Simulation summary

[HISS] Al4ZnAs4S in R3m, +2.4% (0001) biaxial strain, out-of-plane dimension fixed: theoretical lowest direct bandgap = 2.557 eV
[HSE06] Pt3Ir in P4/mmm: volume per atom = 15 Å^3/atom
[HSE06] epsilon-TiO, biaxial ε∥ = +1.5%, (0001) plane: theoretical bandgap = 0.0 eV
[PBEsol] Ir4Ga4AlB in C2/m: incompressibility = 187 GPa
[rVV10] Hf3TeS2H3Br3 in Cm: volume per atom = 20 Å^3/atom
[HSE06] NbTaCs2O6 in Imm2: theoretical density = 5.652 g/cc, average nearest-neighbor distance ⟨dNN⟩ = 2.070 angstrom, a-axis length = 7.102 angstrom, lattice constant b = 7.270 angstrom, cell length c = 7.234 angstrom, average of the 12 shortest interatomic distances from the Cs site = 3.278 angstrom
[PET-OMat-S (machine-learned potential)] Li6S2Se in I4/mmm: lowest optical phonon frequency at Γ (imaginary shown as negative) = 115.3 cm⁻¹, κl,avg (300 K) = 6.208 W/m·K, κL (⊥ c, 300 K) = 7.078 W/m·K, lattice thermal conductivity parallel to c (300 K) = 4.469 W/m·K, average lattice thermal conductivity of the isotopically pure crystal at room temperature = 6.482 W/m·K
[HSE06] La3In2 in I4/mmm: volume per atom = 33 Å^3/atom
[MACE-MPA-0+D3(BJ) (machine-learned potential)] Sn2ZrS2Se4 in P3m1: lowest optical phonon frequency at Γ (imaginary shown as negative) = 18.00 cm⁻¹
[r2SCAN+D3(BJ)] Zr3SSe5 in P3m1: a-axis length = 3.768 angstrom, cell length c = 18.35 angstrom, theoretical density = 5.157 g/cc, average nearest-neighbor distance ⟨dNN⟩ = 2.661 angstrom, distance from zirconium to the closest atom in its first coordination shell = 2.569 angstrom, largest Zr–ligand distance in the first coordination shell = 2.700 angstrom
[HSE06] Ti4C2SSe in P-6m2 (remark: without LO-TO splitting): highest optical phonon frequency at Γ = 612 cm⁻¹
[PBEsol] NiFe3Hf8 in P422: lowest optical phonon frequency at Γ (imaginary shown as negative) = 67.20 cm⁻¹
[HSE06] BiSb3In4O12 in Pm: energy of mixing ΔE_mix (reference states: BiInO3 and SbInO3, both in space group Pnma) = 3.439 meV atom⁻¹
[r2SCAN+D4] In6PAs2Sb3 in P3m1: theoretical bandgap = 0.0 eV
[r2SCAN] AgNaPo in P4/nmm: volume per atom = 27 Å^3/atom
[r2SCAN+D3(BJ)] SnNaN in P6_3mc: volume per atom = 17 Å^3/atom [experimental value: volume 17.44 Å³/atom (220 K, diffraction)]